Simulation summary

r2SCAN predicts that FeRbBrCl2 (space group I4/mcm) has a calculated density of 3.73 g cm⁻³ and a crystal binding energy relative to isolated atoms of 3.34 eV/atom.
PBE gives Ir4WTa2Ti (space group P4/mmm) a net spin moment of 0.00 μB/atom.
r²SCAN+rVV10 predicts that TaKSe3 (space group Cmc21) has a net spin moment of 0.00 μB/atom.
r2SCAN gives Li4IrO5 (space group C2/c) a calculated density of 5.80 g cm⁻³ and a crystal binding energy relative to isolated atoms of 4.43 eV/atom.
r2SCAN gives ZnBiS2Cl (space group Pnma) an E_f of -0.78 eV/atom.
r²SCAN+rVV10 predicts that cubic perovskite CaCsCl3 has a mean energy of the filled cesium p states of -5.86 eV and a p-band separation ΔE = E_bottom(Cl p) − E_top(Cs p) of 4.01 eV.
r²SCAN+U+rVV10 predicts that TiCl3 (space group C2/c) has an E_f of -1.90 eV/atom. In the lab, TiCl3 (phase not stated) shows a formation enthalpy of -172.3 kcal/mol (298 K, reduction equilibria).
r2SCAN predicts that Zn4Pd3 (space group Immm) has a net spin moment of 0.00 μB/atom.
r²SCAN+rVV10 gives SrOHCl (space group P63mc) a net spin moment of 0.00 μB/atom.
r²SCAN+rVV10 gives eta-Ni3W3C a net spin moment of 0.00 μB/atom.
r²SCAN+rVV10 gives antifluorite K2S a calculated density of 1.84 g cm⁻³, a signed distance to the hull of all other phases (positive above) of -173 meV atom⁻¹ and a crystal binding energy relative to isolated atoms of 2.91 eV/atom. Experimentally, it has a density of 1.81 g/cm³ (cubic, 298 K) and a cohesive energy of 2.89 eV per atom (heats of formation).
r²SCAN+rVV10 predicts that PbS (space group P63/mmc) has a calculated density of 7.60 g cm⁻³, a signed distance to the hull of all other phases (positive above) of 89 meV atom⁻¹ and a crystal binding energy relative to isolated atoms of 3.67 eV/atom. Experimentally, PbS (Fm-3m) has a density of 7.5 g/cm³ (300 K) and a cohesive energy of 2.95 eV per atom (heats of formation).
r2SCAN predicts that OsSc5Sb3 (space group P63/mcm) has a calculated density of 6.61 g cm⁻³, a signed distance to the hull of all other phases (positive above) of 116 meV atom⁻¹, a crystal binding energy relative to isolated atoms of 4.78 eV/atom and a density of states at the Fermi energy of 0.61 per eV per atom.
r²SCAN+rVV10 gives WCu4Se5 (space group I-4) a calculated electronic band gap of 1.30 eV.
r2SCAN gives Fe2BaSe4 (space group I422) a calculated density of 4.77 g cm⁻³ and a crystal binding energy relative to isolated atoms of 4.10 eV/atom.
r2SCAN gives Zn5AgRh4 (space group P4/m) a cell volume per atom of 13.7 Å^3/atom.
r²SCAN+rVV10 gives WS3 (space group P21/m) a calculated density of 5.91 g cm⁻³, a signed distance to the hull of all other phases (positive above) of 277 meV atom⁻¹, a crystal binding energy relative to isolated atoms of 4.82 eV/atom and a density of states at the Fermi energy of 0.15 per eV per atom.
r2SCAN predicts that Nb2CuLaO7 (space group P4/mmm) has a net spin moment of 0.00 μB/atom.
r2SCAN predicts that Al3CdLa2 (space group Pmm2) has a calculated density of 5.24 g cm⁻³, a signed distance to the hull of all other phases (positive above) of 31 meV atom⁻¹, a crystal binding energy relative to isolated atoms of 3.76 eV/atom and a density of states at the Fermi energy of 0.31 per eV per atom.
r²SCAN+rVV10 predicts that HgO (space group Cmcm) has a cell volume per atom of 16.6 Å^3/atom. As measured, HgO (Imm2) has a volume of 16.13 Å³/atom (diffraction).
r2SCAN gives NaTaB2O6 (space group R-3) a net spin moment of 0.00 μB/atom.
r2SCAN gives YRh2Al2 (space group P4/nmm) a calculated density of 6.55 g cm⁻³, a crystal binding energy relative to isolated atoms of 5.41 eV/atom and a density of states at the Fermi energy of 0.492 per eV per atom.
r2SCAN gives AlGaPd (space group F-43m) a net spin moment of 0.00 μB/atom.
r2SCAN gives VHgAgO4 (space group C2/c) a calculated density of 6.77 g cm⁻³, a signed distance to the hull of all other phases (positive above) of 7 meV atom⁻¹ and a crystal binding energy relative to isolated atoms of 4.20 eV/atom.
r2SCAN predicts that InZnFe6H2 (space group P-6m2) has a calculated density of 7.95 g cm⁻³, a signed distance to the hull of all other phases (positive above) of 83 meV atom⁻¹, a crystal binding energy relative to isolated atoms of 3.58 eV/atom and a density of states at the Fermi energy of 0.40 per eV per atom.
PBE gives MnRbSb (space group P4/nmm) a maximum local magnetic moment of 3.94 Bohr magnetons, a saturation magnetization of 0.00 T and an energy of the lowest non-ferromagnetic order relative to the ferromagnetic state of -331 meV per magnetic atom. Experimentally, it has an ordered moment of 4.22 μB (for Mn, at 9.9 K, by neutron diffraction).
HSE06 predicts that Cs2PdI4 (space group P4/mmm) has a calculated smallest direct band-gap energy Eg,dir of 2.27 eV and a calculated Eg^SOC of 1.78 eV.
r2SCAN gives Sn2Au4Sm (space group I4/mmm) a calculated density of 12.93 g cm⁻³, a signed distance to the hull of all other phases (positive above) of 172 meV atom⁻¹ and a density of states at the Fermi energy of 0.33 per eV per atom.
PBE predicts that alpha-BeSO4 has a shear modulus μ of 34 GPa and a Young's modulus of 76 GPa.
r²SCAN+rVV10 predicts that W2Te3S (space group Cm) has a calculated density of 8.96 g cm⁻³, a signed distance to the hull of all other phases (positive above) of 44 meV atom⁻¹ and a crystal binding energy relative to isolated atoms of 4.83 eV/atom.
r2SCAN gives CsLi3Cl4 (space group I-4m2) a net spin moment of 0.00 μB/atom.
HSE06 gives CaC2-II (space group C2/c) a calculated smallest direct band-gap energy Eg,dir of 4.03 eV.